Relaxed structures from a DFT study of interstitial Mo in PbTiO3 (P4mm)

They can include metastable forms and reference structures, such as a clean host or a free molecule. Learned potentials proposed many of the starting structures, and made any amorphous part.

A periodic cell (MoO36Pb12Ti12, net moment 2 μB), relaxed in HSE06 with forces of up to 0.21 eV/Å left:
61
Lattice="7.6846 -3.8423 4.4826 3.8423 7.6846 -4.4826 -3.8423 7.6846 4.4826" pbc="T T T"
O 3.842 5.607 -2.588
Mo 3.831 7.67 -2.528
Ti 5.786 5.733 -2.246
O 1.871 1.909 -0.69
O 1.831 5.648 -0.531
O 5.855 5.674 -0.517
O 1.836 9.682 -0.504
Pb 0.027 3.839 0.141
Pb 7.665 3.851 0.148
Pb 0.025 7.682 0.127
Pb 7.701 7.666 0.118
Pb 0.014 11.54 0.121
Pb 3.821 11.527 0.115
Pb 3.841 3.846 0.186
Pb 3.83 7.669 0.375
O 5.732 0.004 1.63
O 7.666 1.867 1.662
O 3.861 1.956 1.716
O 5.802 3.843 1.74
O 1.943 3.851 1.745
O 0.001 5.73 1.702
O 7.687 5.792 1.695
O 5.789 7.693 1.729
O -0.003 9.637 1.698
O 3.846 9.611 1.743
O 1.955 11.521 1.695
O 3.854 5.751 1.784
O 1.884 7.685 1.761
O 2.051 0.001 1.868
O 0.002 2.046 1.892
O 9.454 3.838 1.906
Ti 5.779 9.622 2.079
Ti 5.78 1.912 2.151
Ti 9.575 1.883 2.223
Ti 1.899 5.749 2.192
Ti 5.81 5.753 2.179
Ti 1.899 9.644 2.165
Ti 1.949 1.943 2.263
Ti 9.58 5.784 2.251
O 5.81 -1.975 3.769
O -1.99 5.822 3.808
O 5.862 9.696 3.813
O 5.826 1.865 3.876
O 1.863 5.776 3.914
O 5.854 5.777 3.903
O 1.887 9.666 3.89
O 1.968 1.947 3.987
Pb 3.857 3.849 4.538
Pb -0.015 7.714 4.612
Pb 3.837 7.708 4.571
O 1.899 3.851 6.044
O 3.831 5.79 6.033
O 3.863 1.912 6.056
O 5.798 3.843 6.073
O -0.003 5.747 6.132
O 5.726 7.674 6.116
O 5.735 0.002 6.169
Ti 1.891 5.783 6.516
Ti 5.775 5.795 6.537
Ti 5.778 1.897 6.558
Pb 3.835 3.867 8.205

A periodic cell (MoO36Pb12Ti12, charge +4), relaxed in HSE06 with forces of up to 0.12 eV/Å left:
61
Lattice="7.6846 -3.8423 4.4826 3.8423 7.6846 -4.4826 -3.8423 7.6846 4.4826" pbc="T T T"
O 3.898 5.79 -2.879
Ti 5.707 5.719 -2.208
O 1.995 5.82 -0.698
O 1.985 9.562 -0.747
O 5.617 5.737 -0.483
Pb 0.072 3.835 0.02
Pb 7.684 3.841 0.135
Pb 7.6 7.584 0.128
Pb 3.857 7.677 0.129
Pb 0.028 11.547 0.051
Pb 3.875 3.818 0.2
Pb 3.779 11.507 0.191
O 0.131 5.851 1.537
O 0.069 1.86 1.578
O 0.036 9.398 1.562
O 1.9 3.788 1.736
O 9.561 3.836 1.676
O 7.664 5.77 1.745
O 5.732 7.676 1.681
O 1.96 -0.016 1.794
O 5.78 -0.029 1.841
O 7.674 1.912 1.75
O 3.797 5.802 1.819
O 3.722 9.498 1.815
O 1.837 11.513 1.793
O 3.839 1.895 1.864
O 5.743 3.862 1.9
Ti 9.699 5.768 2
Ti 9.687 1.942 2.067
Ti 5.733 5.814 2.228
O 1.628 7.619 2.188
Ti 5.701 9.565 2.197
Ti 1.859 1.908 2.255
Ti 5.807 1.957 2.277
Ti 1.971 5.65 2.271
Ti 1.882 9.633 2.307
Mo -0.386 7.516 2.493
O -1.649 9.072 3.437
O -1.637 6.199 3.476
Pb 7.901 3.973 3.878
O 5.742 9.517 3.92
O 5.805 -1.978 3.965
O 5.862 1.84 4.004
O 1.743 1.938 3.98
O 1.881 5.528 4.004
O 5.798 5.923 3.966
O 1.892 9.735 4.041
Pb 3.619 3.814 4.513
Pb -3.682 7.664 4.482
Pb 3.725 7.798 4.581
Pb 0.091 7.699 5.117
O 5.833 3.856 5.722
O 5.858 -0.006 6.071
O 3.802 1.895 6.173
Ti 5.688 1.888 6.222
O 1.839 3.784 6.248
O 3.81 5.697 6.178
O 5.829 7.677 6.151
O -0.032 5.749 6.335
Ti 5.671 5.836 6.266
Ti 1.921 5.67 6.73

A periodic cell (MoO36Pb12Ti12, charge +4, net moment 2 μB), relaxed in HSE06 with forces of up to 0.22 eV/Å left:
61
Lattice="7.6846 -3.8423 4.4826 3.8423 7.6846 -4.4826 -3.8423 7.6846 4.4826" pbc="T T T"
O 3.894 5.778 -2.87
Ti 5.7 5.719 -2.191
O 1.997 5.794 -0.684
O 1.993 9.548 -0.741
O 5.614 5.724 -0.464
Pb 0.093 3.846 0.037
Pb 0.026 11.548 0.037
Pb 7.571 7.534 0.112
Pb 3.852 7.668 0.136
Pb 3.874 3.806 0.219
Pb 7.679 3.828 0.156
Pb 3.8 11.536 0.16
O 0.088 5.868 1.545
O 0.075 9.46 1.524
O 0.068 1.852 1.586
O 1.891 3.792 1.742
O 9.572 3.815 1.681
O 7.658 5.758 1.739
O 5.733 7.671 1.68
O 1.954 -0.027 1.819
O 7.666 1.915 1.767
O 3.782 5.802 1.819
O 3.747 9.522 1.8
O 1.857 11.538 1.762
O 5.803 -0.036 1.883
O 3.84 1.891 1.897
O 5.73 3.851 1.92
Ti 9.694 5.728 2.01
Ti 9.681 1.926 2.078
Ti 1.929 5.678 2.246
Ti 5.725 5.806 2.226
O 1.652 7.675 2.191
Ti 5.697 9.57 2.185
Ti 1.857 1.909 2.267
Ti 5.799 1.944 2.304
Ti 1.923 9.681 2.282
Mo -0.358 7.66 2.51
O -1.619 6.232 3.379
O -1.624 9.109 3.411
O 5.741 9.53 3.906
O 5.819 -2.013 3.98
O 5.844 1.826 4.035
O 1.739 1.941 3.989
Pb 7.872 3.93 3.953
O 1.857 5.545 3.974
O 5.793 5.912 3.968
O 1.896 9.754 4.019
Pb 3.629 3.834 4.487
Pb -3.678 7.65 4.491
Pb 3.703 7.805 4.579
Pb 0.096 7.665 5.155
O 5.861 3.838 5.695
O 5.841 -0.029 6.076
O 5.809 7.675 6.12
Ti 5.645 1.815 6.185
O 3.807 1.882 6.155
O 1.863 3.787 6.231
O 3.814 5.693 6.165
Ti 5.662 5.833 6.23
O -0.026 5.736 6.372
Ti 1.931 5.661 6.749

A periodic cell (MoO36Pb12Ti12, charge +2), relaxed in HSE06 with forces of up to 0.18 eV/Å left:
61
Lattice="7.6846 -3.8423 4.4826 3.8423 7.6846 -4.4826 -3.8423 7.6846 4.4826" pbc="T T T"
O 3.82 5.784 -2.83
Ti 5.836 5.794 -2.641
O 2.145 7.706 -2.452
Ti 1.944 5.767 -2.256
Ti 1.927 9.648 -2.247
Mo 4.309 7.682 -1.925
O 5.6 6.23 -0.914
O 1.929 2.058 -0.565
O 1.88 5.64 -0.528
O 1.896 9.758 -0.522
Pb 7.675 3.829 0.126
Pb -0.053 3.914 0.074
Pb 3.854 3.96 0.126
Pb 7.616 7.669 0.123
Pb 3.892 11.416 0.104
Pb 0.023 11.489 0.114
Pb 0.016 7.653 0.244
Pb 3.7 7.659 0.631
O 2.009 0.013 1.191
O -0.022 1.874 1.597
O 3.918 1.927 1.643
O 5.858 0.027 1.661
O 7.75 2.028 1.672
O 1.937 3.84 1.745
O 5.779 3.907 1.69
O 7.717 5.742 1.736
O 1.945 11.535 1.727
O 0.007 5.731 1.786
O 5.748 7.662 1.805
O 0.016 9.628 1.788
O 3.845 9.596 1.823
Ti 2.003 1.918 1.864
O 3.847 5.758 1.86
O 1.873 7.685 1.959
Ti 5.793 1.958 2.12
Ti -1.904 5.701 2.221
Ti 5.802 9.622 2.235
Ti 1.893 5.67 2.287
Ti 5.827 5.731 2.279
Ti 1.901 9.701 2.257
O 1.724 1.471 3.575
O 5.779 -1.983 3.787
O 5.826 1.95 3.845
O -1.915 5.61 3.948
O 5.8 9.745 3.949
O 1.926 5.667 4.005
O 5.849 5.68 3.997
O 1.958 9.752 3.979
Pb 0.203 7.714 4.447
Pb 3.938 3.831 4.67
Pb 3.913 7.698 4.669
O 0.065 5.778 6.09
O 5.785 -0.003 6.177
O 3.846 1.878 6.224
O 1.954 3.782 6.159
O 3.885 5.719 6.167
O 5.75 7.69 6.191
O 5.779 3.815 6.284
Ti 1.924 5.773 6.54
Ti 5.8 5.81 6.669
Pb 3.779 3.957 8.645

A periodic cell (MoO36Pb12Ti12, charge +6), relaxed in DD-RSH-CAM with forces of up to 0.37 eV/Å left:
61
Lattice="7.6846 -3.8423 4.4826 3.8423 7.6846 -4.4826 -3.8423 7.6846 4.4826" pbc="T T T"
O 3.9 5.788 -2.879
Ti 5.684 5.72 -2.196
O 2.013 9.541 -0.77
O 2.002 5.803 -0.708
O 5.603 5.758 -0.477
Pb 0.064 3.774 -0.018
Pb -0.006 11.579 0.02
Pb 7.529 7.493 0.118
Pb 3.878 7.67 0.128
Pb 3.794 11.511 0.149
Pb 3.901 3.826 0.21
Pb 7.689 3.841 0.154
O 0.074 1.848 1.549
O 0.107 6.02 1.538
O 0.106 9.336 1.597
O 1.855 3.807 1.737
O 9.561 3.818 1.679
O 5.736 7.663 1.714
O 1.962 -0.018 1.797
O 5.75 -0.023 1.834
O 7.649 1.917 1.797
O 7.652 5.761 1.765
O 3.742 9.501 1.845
O 1.837 11.528 1.808
O 3.82 1.894 1.865
O 3.781 5.807 1.874
O 5.725 3.86 1.966
Ti 9.709 5.743 2.001
Ti 9.698 1.909 2.067
Ti 5.692 9.558 2.21
Ti 1.839 1.916 2.254
Ti 5.781 1.957 2.306
Ti 1.969 5.62 2.271
Ti 5.725 5.81 2.281
Ti 1.961 9.734 2.335
O 1.588 7.666 2.43
Mo -0.292 7.65 2.466
O -1.526 6.327 3.283
O -1.579 9.005 3.319
Pb 7.915 3.901 3.795
O 5.755 9.507 3.923
O 5.803 -1.982 3.951
O 5.831 1.816 4.048
O 1.718 1.947 3.97
O 1.838 5.472 3.977
O 5.815 5.923 4.027
O 1.907 9.799 4.058
Pb 3.571 3.797 4.509
Pb -3.709 7.65 4.479
Pb 3.67 7.849 4.59
Pb 0.058 7.685 5.182
O 5.965 3.846 5.68
O 5.89 0.001 6.087
Ti 5.63 1.812 6.105
O 5.842 7.651 6.142
O 3.82 1.888 6.186
O 1.844 3.777 6.25
O 3.807 5.694 6.183
Ti 5.627 5.823 6.162
O -0.045 5.763 6.325
Ti 1.905 5.653 6.727

A periodic cell (MoO36Pb12Ti12, charge +5, net moment 1 μB), relaxed in DD-RSH-CAM with forces of up to 0.19 eV/Å left:
61
Lattice="7.6846 -3.8423 4.4826 3.8423 7.6846 -4.4826 -3.8423 7.6846 4.4826" pbc="T T T"
O 3.899 5.782 -2.873
Ti 5.695 5.722 -2.205
O 1.994 9.542 -0.769
O 1.994 5.805 -0.711
O 5.616 5.751 -0.486
Pb 0.086 3.819 0.026
Pb 7.547 7.513 0.119
Pb 3.862 7.67 0.136
Pb 0.017 11.55 0.05
Pb 3.889 3.821 0.225
Pb 7.69 3.833 0.161
Pb 3.789 11.512 0.17
O 0.072 1.858 1.571
O 0.119 5.929 1.56
O 0.08 9.411 1.597
O 1.882 3.797 1.747
O 9.563 3.821 1.677
O 5.733 7.667 1.702
O 1.958 -0.019 1.792
O 5.764 -0.025 1.845
O 7.654 1.913 1.784
O 3.794 5.803 1.845
O 7.653 5.761 1.754
O 3.743 9.507 1.819
O 1.852 11.531 1.801
O 3.835 1.891 1.868
O 5.731 3.853 1.943
Ti 9.703 5.739 1.999
Ti 9.691 1.921 2.065
Ti 5.686 9.563 2.201
Ti 1.852 1.911 2.255
Ti 5.789 1.949 2.312
Ti 1.964 5.647 2.265
Ti 5.725 5.809 2.263
O 1.625 7.658 2.259
Ti 1.933 9.694 2.31
Mo -0.324 7.624 2.483
O -1.604 6.279 3.331
O -1.629 9.045 3.369
Pb 7.92 3.921 3.828
O 5.739 9.514 3.911
O 5.802 -1.987 3.962
O 5.845 1.827 4.044
O 1.733 1.941 3.969
O 1.862 5.509 3.98
O 5.809 5.916 3.999
O 1.912 9.766 4.035
Pb 3.594 3.821 4.512
Pb -3.683 7.656 4.478
Pb 3.698 7.828 4.598
Pb 0.069 7.682 5.158
O 5.925 3.848 5.697
O 5.864 -0.01 6.083
O 5.828 7.667 6.135
Ti 5.624 1.818 6.15
O 3.803 1.889 6.167
O 1.846 3.785 6.242
O 3.803 5.694 6.178
Ti 5.642 5.827 6.211
O -0.035 5.758 6.332
Ti 1.914 5.663 6.739

A periodic cell (MoO36Pb12Ti12, charge +3, net moment 1 μB), relaxed in DD-RSH-CAM:
61
Lattice="7.6846 -3.8423 4.4826 3.8423 7.6846 -4.4826 -3.8423 7.6846 4.4826" pbc="T T T"
O 3.896 5.771 -2.847
Ti 5.71 5.717 -2.185
O 1.966 9.544 -0.773
O 1.969 5.8 -0.717
O 5.614 5.735 -0.47
Pb 0.083 3.844 0.069
Pb 0.036 11.523 0.083
Pb 3.857 3.816 0.247
Pb 7.676 3.824 0.151
Pb 7.602 7.58 0.153
Pb 3.848 7.68 0.169
Pb 3.79 11.517 0.209
O 0.093 5.801 1.546
O 0.082 9.51 1.534
O 0.066 1.862 1.602
O 7.674 1.921 1.741
O 9.576 3.818 1.662
O 7.659 5.758 1.719
O 5.729 7.672 1.682
O 1.953 -0.026 1.81
O 1.911 3.785 1.756
O 3.779 5.791 1.812
O 3.75 9.53 1.797
O 1.882 11.539 1.802
O 5.802 -0.032 1.867
O 3.843 1.881 1.886
O 5.737 3.851 1.886
Ti 9.682 5.748 1.991
Ti 9.677 1.915 2.057
O 1.673 7.669 2.128
Ti 5.715 5.798 2.206
Ti 5.716 9.572 2.179
Ti 1.86 1.911 2.262
Ti 5.797 1.938 2.272
Ti 1.893 5.705 2.268
Ti 1.896 9.64 2.309
Mo -0.395 7.647 2.505
O -1.663 6.213 3.428
O -1.649 9.12 3.441
O 5.806 5.906 3.93
O 5.758 9.529 3.89
O 5.834 -2 3.967
O 5.868 1.84 3.986
O 1.737 1.931 3.975
Pb 7.896 3.922 3.953
O 1.862 5.548 3.984
O 1.909 9.741 4.035
Pb 3.616 3.829 4.498
Pb -3.683 7.647 4.525
Pb 3.747 7.78 4.613
Pb 0.098 7.656 5.134
O 5.773 3.847 5.684
O 5.83 -0.012 6.06
O 3.801 1.883 6.133
O 5.803 7.667 6.098
Ti 5.699 1.894 6.214
O 1.858 3.793 6.235
O 3.808 5.702 6.158
Ti 5.694 5.771 6.248
O -0.016 5.75 6.37
Ti 1.948 5.672 6.744

A periodic cell (MoO36Pb12Ti12, charge +2, net moment 4 μB), relaxed in DD-RSH-CAM with forces of up to 0.11 eV/Å left:
61
Lattice="7.6846 -3.8423 4.4826 3.8423 7.6846 -4.4826 -3.8423 7.6846 4.4826" pbc="T T T"
O 3.841 5.656 -2.614
Mo 3.843 7.678 -2.561
Ti 5.856 5.668 -2.278
O 1.863 1.891 -0.687
O 1.804 5.642 -0.564
O 5.889 5.647 -0.574
O 1.814 9.705 -0.54
Pb 0.016 7.675 0.147
Pb 7.67 7.689 0.126
Pb 3.85 11.499 0.116
Pb 0.004 11.579 0.122
Pb 0.009 3.822 0.152
Pb 7.689 3.844 0.152
Pb 3.876 3.871 0.157
Pb 3.827 7.654 0.376
O 5.741 0.012 1.648
O 7.665 1.88 1.686
O 3.859 1.953 1.707
O 5.783 3.844 1.734
O 1.951 3.857 1.749
O 0.006 5.743 1.725
O 3.849 5.77 1.737
O 7.676 5.788 1.715
O 1.92 7.678 1.723
O 5.76 7.675 1.69
O 0.005 9.621 1.707
O 3.84 9.585 1.682
O 1.958 11.515 1.694
O 2.024 0.006 1.854
O 0.002 2.014 1.878
O 9.504 3.841 1.88
Ti 5.759 9.597 2.088
Ti 9.505 1.828 2.218
Ti 5.772 1.921 2.166
Ti 2.017 2.011 2.241
Ti 5.789 5.74 2.19
Ti 1.897 5.754 2.198
Ti 9.511 5.849 2.241
Ti 1.898 9.624 2.157
O 5.82 -1.968 3.769
O -1.975 5.807 3.829
O 5.83 9.672 3.801
O 5.794 1.889 3.877
O 2.024 1.992 3.947
O 1.906 5.774 3.91
O 5.808 5.765 3.901
O 1.917 9.637 3.866
Pb 3.87 3.852 4.532
Pb -0.035 7.721 4.608
Pb 3.807 7.693 4.585
O 1.948 3.842 6.148
O 0.005 5.74 6.135
O 3.839 5.735 6.139
O 5.726 7.68 6.145
O 5.731 0.004 6.186
O 3.85 1.946 6.162
O 5.745 3.841 6.171
Ti 1.89 5.811 6.532
Ti 5.794 1.898 6.599
Ti 5.806 5.801 6.559
Pb 3.818 3.908 8.074

A periodic cell (MoO36Pb12Ti12, charge +1, net moment 3 μB), relaxed in DD-RSH-CAM with forces of up to 0.18 eV/Å left:
61
Lattice="7.6846 -3.8423 4.4826 3.8423 7.6846 -4.4826 -3.8423 7.6846 4.4826" pbc="T T T"
O 3.837 5.613 -2.589
Mo 3.839 7.676 -2.505
Ti 5.798 5.72 -2.264
O 1.853 1.89 -0.693
O 1.815 5.659 -0.552
O 5.869 5.662 -0.553
O 1.825 9.689 -0.535
Pb 0.027 3.848 0.138
Pb 7.658 3.851 0.142
Pb 0.021 7.677 0.141
Pb 7.689 7.666 0.131
Pb 0.017 11.541 0.117
Pb 3.825 11.513 0.125
Pb 3.851 3.855 0.177
Pb 3.825 7.65 0.379
O 5.737 0.006 1.645
O 7.656 1.875 1.667
O 3.866 1.955 1.7
O 5.789 3.849 1.73
O 1.956 3.862 1.736
O 0.007 5.746 1.717
O 3.855 5.777 1.742
O 7.677 5.797 1.693
O 1.923 7.679 1.718
O 5.76 7.682 1.694
O 0.002 9.618 1.7
O 3.841 9.58 1.69
O 1.957 11.509 1.682
O 2.062 0.005 1.882
O 0.01 2.055 1.9
O 9.458 3.844 1.902
Ti 5.767 9.606 2.076
Ti 5.775 1.92 2.159
Ti 9.556 1.881 2.219
Ti 1.898 5.74 2.192
Ti 5.811 5.742 2.181
Ti 9.569 5.801 2.236
Ti 1.895 9.64 2.151
Ti 1.969 1.958 2.257
O 5.814 -1.98 3.77
O -1.992 5.817 3.817
O 5.852 9.688 3.792
O 5.803 1.892 3.874
O 1.899 5.767 3.904
O 5.829 5.766 3.893
O 1.911 9.643 3.862
O 2.005 1.979 3.969
Pb 3.862 3.844 4.53
Pb -0.012 7.722 4.617
Pb 3.828 7.707 4.616
O 3.851 1.949 6.139
O 1.94 3.842 6.131
O 5.747 3.844 6.149
O 0.003 5.737 6.126
O 3.832 5.736 6.12
O 5.721 7.673 6.129
O 5.73 0.016 6.168
Ti 1.878 5.797 6.531
Ti 5.791 5.807 6.55
Ti 5.789 1.892 6.582
Pb 3.831 3.888 8.12

A periodic cell (MoO36Pb12Ti12, net moment 2 μB), relaxed in DD-RSH-CAM with forces of up to 0.14 eV/Å left:
61
Lattice="7.6846 -3.8423 4.4826 3.8423 7.6846 -4.4826 -3.8423 7.6846 4.4826" pbc="T T T"
O 3.843 5.606 -2.561
Mo 3.833 7.671 -2.505
Ti 5.79 5.729 -2.236
O 1.87 1.908 -0.714
O 1.822 5.637 -0.537
O 5.862 5.659 -0.522
O 1.826 9.691 -0.514
Pb 0.021 7.684 0.136
Pb 7.701 7.666 0.128
Pb 0.019 11.539 0.134
Pb 3.822 11.528 0.126
Pb 0.029 3.84 0.155
Pb 3.839 3.844 0.198
Pb 7.663 3.85 0.164
Pb 3.824 7.662 0.377
O 5.731 0.007 1.625
O 7.663 1.865 1.665
O 3.861 1.956 1.717
O 5.802 3.844 1.735
O 1.944 3.851 1.746
O 0.003 5.729 1.694
O 7.685 5.792 1.694
O 5.78 7.69 1.718
O 0 9.64 1.688
O 3.842 9.603 1.73
O 1.957 11.52 1.696
O 3.852 5.753 1.78
O 1.888 7.683 1.758
O 2.057 0.001 1.899
O 0.004 2.049 1.923
O 9.451 3.84 1.932
Ti 5.78 1.911 2.148
Ti 5.779 9.623 2.063
Ti 9.572 1.882 2.231
Ti 1.894 5.747 2.191
Ti 5.81 5.754 2.175
Ti 1.897 9.644 2.161
Ti 1.951 1.945 2.275
Ti 9.578 5.79 2.255
O 5.81 -1.977 3.745
O -1.988 5.824 3.783
O 5.862 9.694 3.782
O 5.826 1.863 3.861
O 1.861 5.779 3.9
O 5.854 5.783 3.885
O 1.888 9.663 3.873
O 1.974 1.955 3.986
Pb 3.857 3.85 4.55
Pb -0.015 7.714 4.631
Pb 3.844 7.708 4.595
O 3.864 1.909 6.047
O 1.896 3.852 6.039
O 3.833 5.797 6.026
O 5.801 3.845 6.062
O -0.003 5.748 6.127
O 5.729 7.676 6.115
O 5.736 0.005 6.163
Ti 5.779 1.899 6.55
Ti 1.892 5.782 6.509
Ti 5.776 5.795 6.531
Pb 3.835 3.865 8.225

A periodic cell (MoO36Pb12Ti12, charge +4), relaxed in DD-RSH-CAM with forces of up to 0.14 eV/Å left:
61
Lattice="7.6846 -3.8423 4.4826 3.8423 7.6846 -4.4826 -3.8423 7.6846 4.4826" pbc="T T T"
O 3.898 5.787 -2.869
Ti 5.707 5.718 -2.207
O 1.977 9.555 -0.772
O 1.985 5.82 -0.718
O 5.614 5.743 -0.492
Pb 0.078 3.842 0.044
Pb 7.684 3.838 0.147
Pb 7.592 7.576 0.141
Pb 3.867 7.674 0.144
Pb 0.027 11.547 0.073
Pb 3.883 3.819 0.221
Pb 3.781 11.502 0.21
O 0.07 1.867 1.587
O 0.135 5.845 1.556
O 0.042 9.414 1.569
O 7.668 1.913 1.749
O 9.56 3.834 1.668
O 7.659 5.767 1.74
O 5.73 7.672 1.69
O 1.959 -0.014 1.792
O 5.773 -0.025 1.84
O 1.907 3.788 1.751
O 3.802 5.796 1.823
O 3.725 9.504 1.811
O 1.844 11.516 1.806
O 3.842 1.89 1.867
O 5.743 3.857 1.9
Ti 9.698 5.765 1.988
Ti 9.684 1.937 2.06
Ti 5.732 5.809 2.236
O 1.627 7.619 2.181
Ti 5.701 9.565 2.194
Ti 1.859 1.91 2.258
Ti 5.805 1.954 2.288
Ti 1.971 5.652 2.273
Ti 1.882 9.632 2.307
Mo -0.384 7.523 2.494
O -1.652 6.205 3.44
O -1.653 9.062 3.406
Pb 7.924 3.978 3.886
O 5.744 9.52 3.905
O 5.811 -1.98 3.955
O 5.869 1.841 4.007
O 1.74 1.934 3.973
O 1.882 5.525 3.994
O 5.806 5.911 3.965
O 1.895 9.734 4.029
Pb 3.611 3.823 4.526
Pb -3.68 7.665 4.497
Pb 3.723 7.806 4.598
Pb 0.083 7.699 5.128
O 5.837 3.855 5.722
O 5.85 -0.005 6.06
O 5.825 7.676 6.134
O 3.8 1.891 6.159
Ti 5.679 1.887 6.209
O 1.844 3.787 6.246
O 3.806 5.703 6.171
O -0.03 5.757 6.333
Ti 5.672 5.827 6.251
Ti 1.924 5.675 6.731

A periodic cell (MoO36Pb12Ti12, charge +4, net moment 2 μB), relaxed in DD-RSH-CAM with forces of up to 0.17 eV/Å left:
61
Lattice="7.6846 -3.8423 4.4826 3.8423 7.6846 -4.4826 -3.8423 7.6846 4.4826" pbc="T T T"
O 3.895 5.775 -2.861
Ti 5.7 5.718 -2.191
O 1.981 9.541 -0.767
O 1.987 5.794 -0.708
O 5.609 5.733 -0.475
Pb 0.1 3.854 0.061
Pb 7.564 7.527 0.131
Pb 0.025 11.55 0.058
Pb 3.886 3.808 0.24
Pb 7.678 3.825 0.167
Pb 3.864 7.665 0.152
Pb 3.805 11.531 0.179
O 0.081 9.461 1.532
O 0.07 1.857 1.598
O 0.096 5.861 1.555
O 9.568 3.814 1.673
O 7.649 5.752 1.735
O 5.729 7.666 1.691
O 1.952 -0.025 1.817
O 7.658 1.917 1.764
O 1.899 3.79 1.759
O 3.786 5.795 1.825
O 3.751 9.529 1.798
O 1.864 11.539 1.778
O 5.794 -0.031 1.882
O 3.842 1.883 1.902
O 5.727 3.846 1.922
Ti 9.695 5.731 1.997
Ti 9.679 1.923 2.068
Ti 5.723 5.801 2.236
O 1.649 7.673 2.192
Ti 5.701 9.569 2.182
Ti 1.856 1.911 2.273
Ti 5.797 1.943 2.315
Ti 1.929 5.68 2.251
Ti 1.923 9.676 2.281
Mo -0.363 7.659 2.508
O -1.628 6.242 3.344
O -1.631 9.1 3.375
O 5.745 9.533 3.892
O 5.826 -2.015 3.971
O 5.851 1.825 4.037
O 1.735 1.935 3.985
Pb 7.901 3.938 3.957
O 1.856 5.542 3.966
O 5.8 5.904 3.968
O 1.896 9.752 4.005
Pb 3.616 3.841 4.502
Pb -3.675 7.653 4.504
Pb 3.698 7.816 4.594
Pb 0.09 7.665 5.173
O 5.868 3.839 5.689
O 5.833 -0.029 6.065
O 3.804 1.879 6.142
O 5.806 7.675 6.101
Ti 5.643 1.821 6.165
O 1.864 3.791 6.231
O 3.812 5.7 6.157
Ti 5.661 5.827 6.208
O -0.023 5.745 6.371
Ti 1.935 5.666 6.749

A periodic cell (MoO36Pb12Ti12, charge +2), relaxed in DD-RSH-CAM with forces of up to 0.15 eV/Å left:
61
Lattice="7.6846 -3.8423 4.4826 3.8423 7.6846 -4.4826 -3.8423 7.6846 4.4826" pbc="T T T"
O 3.82 5.783 -2.826
Ti 5.837 5.793 -2.651
O 2.132 7.706 -2.467
Ti 1.947 5.769 -2.261
Ti 1.927 9.645 -2.243
Mo 4.315 7.682 -1.926
O 5.616 6.228 -0.942
O 1.921 2.048 -0.57
O 1.875 5.636 -0.547
O 1.893 9.76 -0.532
Pb 7.673 3.822 0.149
Pb -0.057 3.922 0.09
Pb 3.852 3.964 0.139
Pb 7.618 7.669 0.143
Pb 3.892 11.414 0.117
Pb 0.025 11.484 0.131
Pb 0.011 7.652 0.263
Pb 3.705 7.66 0.647
O 2.02 0.015 1.2
O -0.023 1.878 1.603
O 3.916 1.936 1.626
O 5.849 0.025 1.654
O 7.746 2.016 1.669
O 1.942 3.842 1.733
O 5.785 3.907 1.695
O 7.714 5.749 1.746
O 1.948 11.534 1.716
O 0.006 5.731 1.795
O 5.746 7.664 1.802
O 0.016 9.627 1.796
O 3.846 9.594 1.819
Ti 2.003 1.921 1.855
O 3.848 5.76 1.856
O 1.881 7.684 1.948
Ti 5.791 1.956 2.113
Ti -1.907 5.7 2.233
Ti 5.801 9.622 2.238
Ti 1.895 5.673 2.285
Ti 5.828 5.73 2.281
Ti 1.903 9.699 2.254
O 1.74 1.477 3.547
O 5.782 -1.978 3.765
O 5.822 1.943 3.824
O 5.796 9.742 3.94
O -1.916 5.617 3.951
O 1.927 5.662 3.991
O 5.848 5.678 3.987
O 1.962 9.758 3.963
Pb 0.201 7.714 4.462
Pb 3.942 3.831 4.689
Pb 3.914 7.696 4.684
O 0.065 5.77 6.077
O 5.784 0.002 6.19
O 3.847 1.881 6.239
O 1.955 3.781 6.163
O 3.886 5.721 6.165
O 5.749 7.685 6.198
O 5.779 3.814 6.282
Ti 1.923 5.769 6.532
Ti 5.798 5.81 6.673
Pb 3.76 3.966 8.671
